DFT results

With PBE, we obtain for PbSiC₂ in R3m (-2% (0001) biaxial strain) a volume per atom of 14 Å3/atom.

With PBE+D3(BJ), we obtain for ReMo3S8 in P-6m2 a volume per atom of 17 Å3/atom.

Calculations on orthorhombic MgSiN₂ in Pna2₁ with r²SCAN yield a volume per atom of 11 Å3/atom.

With PBEsol, we obtain for Sr₂ScTaO₆ in Amm2 a volume per atom of 13 Å3/atom.

With PET-MAD-S 1.6 (machine-learned potential), we obtain for RuPdZn₂ in Pmm2 (+0.5% (010) biaxial strain) a volume per atom of 14 Å3/atom.

With WC, we obtain for Na₂PdC₂ in P-3m1 (+2.4% (0001) biaxial strain) a volume per atom of 19 Å3/atom.

Calculations on Co2AgPd in P-6m2 with PBE yield a volume per atom of 14 Å3/atom.

Calculations on In₂GaP₂As in Imm2 with LDA yield a volume per atom of 24 Å3/atom.

With PBEsol, we obtain for LaBiAl₂O₆ in P4₂/mcm (at 12 GPa) a volume per atom of 10 Å3/atom.

With PET-OMAD-S (machine-learned potential), we obtain for TaMo₃N₄ in P2/m a volume per atom of 10 Å3/atom.

Calculations on SrLaNiO₄ in Cmcm with PET-OMat-S (machine-learned potential) yield a volume per atom of 13 Å3/atom.

Experiment gives unstrained CuAlO2 (R-3m) a volume of 10.04 Å³/atom (diffraction). With rigid-ion Morse (force field), we obtain for 3R-CuAlO₂ (-1.6% (0001) biaxial strain) a volume per atom of 10 Å3/atom.